Q: What does PBE0@PBE give for Mg3Cd3SeTe5 (P3m1)?
A: The calculated bandgap is 2.1 eV.

Q: What does TPSS give for hexagonal close-packed Re?
A: The calculated bandgap is 0.0 eV.
When it is measured, the band gap is 0 eV (a metal, no gap).

Q: What does GW (G₀W₀@PBE) give for rutile GeO2 (P42/mnm)?
A: The calculated bandgap is 3.6 eV.
Experimentally, it has a band gap of 4.68 eV (rutile).

Task: estimate the HSE06@PBE result for monoclinic ZrSiGeO6 (P2).
Answer: calculated bandgap 6.3 eV

Q: What does rev-vdW-DF2 give for orthorhombic BiGaPt2 (Pmmn) ((001)-plane biaxial strain: -3%, cell clamped out of plane)?
A: The calculated bandgap is 0.0 eV.

Q: What does r2SCAN0 give for monoclinic TiNa2O3 (C2/c) (+1% [001] uniaxial strain)?
A: The calculated bandgap is 6.1 eV.

Q: What does DFT-r2SCAN give for monoclinic K6Si2O7 (P21/c) ((100)-plane biaxial strain: +3%)?
A: The calculated bandgap is 4.1 eV.

Q: What does DFT-HSE06 give for cubic Co4CdCaO8 (F-43m) ((001)-plane biaxial strain: +2%)?
A: The calculated bandgap is 3.6 eV.

Q: What does PBEsol+D3(BJ) give for antifluorite Li2Te (+2.25% [001] uniaxial strain)?
A: The calculated bandgap is 2.6 eV.

Task: estimate the DFT-r2SCAN result for monoclinic Cd4PbTe5 (C2/m).
Answer: calculated bandgap 0.0 eV

Q: What does rev-vdW-DF2 give for rhombohedral In2NP (R-3m)?
A: The calculated bandgap is 0.0 eV.

Q: What does DFT-HSE06 give for tetragonal AgErOS (I-4m2)?
A: The calculated bandgap is 0.0 eV.

Q: What does DFT-r2SCAN give for orthorhombic GeS (Pnma) (-1% uniaxial strain along [010])?
A: The calculated bandgap is 1.2 eV.
Experiment gives unstrained GeS (Pnma) a band gap of 1.6 eV.

Q: What does PBE0@PBE give for lonsdaleite (C) (P63/mmc) ((0001)-plane biaxial strain: -0.8%)?
A: The calculated bandgap is 5.0 eV.
Experimentally, unstrained C (phase not stated) has a band gap of 5.3 eV.

Task: estimate the HSEsol result for cubic HfZrBa2O6 (Fm-3m) (lattice parameters set to Ba2ZrTiO6 values).
Answer: calculated bandgap 5.0 eV

Q: What does DFT-PBE give for tetragonal CrWN (P4/nmm) (lattice parameters set to NbCrN values)?
A: The calculated bandgap is 0.0 eV.

Q: What does r2SCAN+D3(BJ) give for trigonal SnMoSi (P3212)?
A: The calculated bandgap is 0.3 eV.

Q: What does AM05 give for rutile NbO2 (6 GPa)?
A: The calculated bandgap is 0.0 eV.
Experiment gives NbO2 (I41/a) at ambient pressure a band gap of 0.88 eV.

Q: What does LDA+U give for tetragonal CdO (P4/nmm)?
A: The calculated bandgap is 0.0 eV.
Measurements on CdO (phase not stated) find a band gap of 0.84 eV (100 K, indirect, thermoreflectance).

Q: What does DFT-HSE06 give for cubic BiTiBaNaO6 (F-43m) (+2% [001] uniaxial strain)?
A: The calculated bandgap is 1.8 eV.

Q: What does DFT-r2SCAN give for NbV3Si4 (Pmmm)?
A: The calculated bandgap is 0.0 eV.

Q: What does DFT-PBEsol give for ZnSe (R3m) (+0.5% biaxial strain in the (0001) plane)?
A: The calculated bandgap is 1.2 eV.
As measured, unstrained ZnSe (F-43m) has a band gap of 2.69 eV.

Q: What does r2SCANh give for tetragonal ScMgTe2I (I-4m2)?
A: The calculated bandgap is 1.8 eV.

Task: estimate the PBE+D3(BJ) result for trigonal BeHg2Te3 (P3m1) (remark: doubtful: so small a gap may close between the k-points).
Answer: calculated bandgap 0.1 eV